Computed values

Within GFN1-xTB (tight binding), 8H-SiC [P6$_3$mc, #186] (initial space group P63mc, form 1) is found to have a volume of 11 Å³ per atom. In the lab, it shows a volume of 10.34 Å³/atom (8-layer polytype, diffraction).
Within PET-OMat-S (machine-learned potential), orthorhombic ordered Ga$_{0.75}$Al$_{0.25}$As$_{0.25}$P$_{0.5}$Sb$_{0.25}$ [Aem2, #39] is found to have a bulk modulus of 63 GPa.
tetragonal ordered Mg$_{0.5}$Cd$_{0.25}$Zn$_{0.25}$O [P4mm, #99] (uniaxial strain ∥ [110]: -0.8%) was studied in MACE-MPA-0 (machine-learned potential), where its energy relative to the unstrained cell equals 0.257 meV/atom and its uniaxial stress, positive in tension equals -0.905 GPa.
Within PBEsol, rhombohedral NbSTe [R3m, #160] is found to have a volume of 22 Å³ per atom.
α-SnSe [Pnma, #62] (-1.2% biaxial strain parallel to (100)) was studied in GW (G0W0 from PBE), where its theoretical smallest direct gap equals 0.818 eV. When unstrained SnSe (orthorhombic layered Pmcn, Pnma) is measured, the smallest direct gap is 1.05 eV (300 K, polarised white-light reflection/transmission).
Within PBE+D3, rhombohedral Mg$_3$Al$_2$O$_6$ [R3m, #160] (under 4 GPa pressure) is found to have a volume of 10 Å³ per atom.
AlInN2 [P3m1] was studied in PBEsol, where its elastic constant C33 equals 333.0 GPa, its elastic constant C44 equals 62.37 GPa, its Poisson's ratio (Hill average) equals 0.297, its Vickers hardness (empirical estimate) equals 11.48 GPa, its longitudinal speed of sound in a polycrystal equals 6.947 km/s and its transverse speed of sound in a polycrystal equals 3.731 km/s.
trigonal NbW$_3$S$_2$Se$_6$ [P3m1, #156] (+3.6% biaxial strain parallel to (0001)) was studied in rev-vdW-DF2, where its density of states within about 0.4 eV of the Fermi level equals 0.234 states/eV per atom, its energy relative to the unstrained cell equals 33.82 meV/atom and its mean in-plane stress, positive in tension equals 7.228 GPa.
full-Heusler MnFe$_2$Si (+2.4% strain along the [111] axis, no transverse cell relaxation) was studied in PBEsol, where its net magnetic moment equals 0.8 μB per atom. In experiments on unstrained MnFe2Si (L2_1, Fm-3m), the saturation moment per atom is 0.583 μB.
Within PBE, rhombohedral AuAsO$_2$ [R$\bar{3}$m, #166] is found to have a volume of 15 Å³ per atom.
orthorhombic LiTa$_2$O$_5$ [Cmcm, #63] was studied in r2SCAN, where its density of states within about 0.4 eV of the Fermi level equals 0.096 states/eV per atom.
CdAl [R-3m] was studied in PET-MAD-S 1.6 (machine-learned potential), where its shear modulus (Hill average) equals 21.41 GPa, its Young's modulus (Hill average) equals 58.57 GPa, its energy relative to the Fd-3m structure equals -105.0 meV/atom, its Poisson's ratio (Hill average) equals 0.368, its longitudinal speed of sound in a polycrystal equals 4.091 km/s and its transverse speed of sound in a polycrystal equals 1.872 km/s.
Within PBEsol, hexagonal PtPb [P6$_3$/mmc, #194] is found to have a volume of 22 Å³ per atom. As measured, PtPb (P63/mmc) has a volume of 21.49 Å³/atom (diffraction).
orthorhombic ordered Ba$_{0.5}$Sr$_{0.5}$Al$_4$ [Cmmm, #65] was studied in PBE, where its formation energy equals -0.2 eV per atom.
orthorhombic ordered Ga$_{1.5}$Al$_{0.5}$NP [Cmm2, #35] (+2.4% biaxial strain parallel to (001)) was studied in PBEsol, where its lowest optical phonon at the zone centre (negative if imaginary) equals 120.4 cm⁻¹.
diamond-structure Si (under 1.5 GPa pressure) was studied in LDA, where its static dielectric constant equals 13. In the lab, Si (Fd-3m) at ambient pressure shows a static permittivity of 11.8 (pure).
Within PET-MAD-S 1.6 (machine-learned potential), Pt3PdGe2Si2 [Pm] is found to have a volume of 16 Å³ per atom.
tetragonal AgCoAl [I4mm, #107] (+4.5% biaxial strain parallel to (001)) was studied in r2SCAN, where its theoretical band gap equals 0.0 eV.
cubic ordered Ba$_{0.5}$Sr$_{0.5}$ZrO$_3$ [Fm$\bar{3}$m, #225] (-2.4% biaxial strain parallel to (001)) was studied in LDA, where its density equals 6.170 g/cm³, its mean distance to the nearest neighbour equals 2.195 Å, its shortest distance from Ba to its first shell of neighbours equals 2.848 Å, its longest distance from Ba to its first shell of neighbours equals 2.901 Å and its strain normal to the (001) plane equals 1.207 %.
Within PBEsol, a nanosheet of GeTe (biaxially strained in plane by -3%) is found to have a mean distance to the nearest neighbour of 2.709 Å, a height between the outermost atoms of 3.142 Å, a shortest distance from Ge to its first shell of neighbours of 2.709 Å and a longest distance from Ge to its first shell of neighbours of 2.921 Å.
trigonal PtSSe [P3m1, #156] (P3m1 ordered phase, 38% dissimilar pairs) was studied in rev-vdW-DF2 (remark: doubtful: it includes the strain energy of another functional's geometry), where its energy relative to the P-3m1 order with 25% unlike pairs equals -3.394 meV/atom.
Within HSEsol, monoclinic Sc$_2$InAl$_3$Cd$_3$O$_{12}$ [Cm, #8] is found to have a theoretical smallest direct gap of 3.361 eV.
tetragonal TaCo$_2$Al [P4/mmm, #123] was studied in MACE-MPA-0 (machine-learned potential), where its volume equals 13 Å³ per atom.
Within rev-vdW-DF2, a sheet of GeO (remark: doubtful: it relaxed to a cell whose proportions differ from the given one's by over 8%) is found to have a hole mass (harmonic mean over directions) of 2.794 m_e.
rhombohedral LiErSe$_2$ [R$\bar{3}$m, #166] (-1.2% biaxial strain parallel to (0001)) was studied in r2SCAN, where its largest spin moment on one atom equals 2.965 μB.
Within LDA, Tl2TeCl6 [Fm-3m] (+2% uniaxial strain along [001]) is found to have a lowest optical phonon at the zone centre (negative if imaginary) of -51.46 cm⁻¹.
AuIn [P4/mmm] was studied in rSCAN, where its density of states within about 0.2 eV of the Fermi level equals 0.249 states/eV per atom and its mean Fermi velocity equals 13.84 10⁵ m/s.
monoclinic ordered Ga$_{0.6}$Al$_{0.4}$As$_{0.4}$Sb$_{0.6}$ [Cm, #8] was studied in r2SCAN+rVV10, where its theoretical band gap equals 0.7 eV.
monoclinic BiGa$_2$AlP$_4$ [Pm, #6] was studied in LDA (remark: doubtful: it includes the strain energy of another functional's geometry), where its formation energy equals -0.2 eV per atom.
monoclinic Na$_2$ZnHfO$_4$ [C2/m, #12] was studied in r2SCAN, where its lowest optical phonon at the zone centre (negative if imaginary) equals 108.2 cm⁻¹.
Within r2SCAN, a nanosheet of ordered W$_{0.5}$Mo$_{0.5}$SSe is found to have a lowest optical phonon at the zone centre (negative if imaginary) of 117.5 cm⁻¹.
Within LDA, a nanosheet of YCI (uniaxial ε = +2.25% along the shortest lattice translation) is found to have a density of states within about 0.2 eV of the Fermi level of 0.258 states/eV per atom.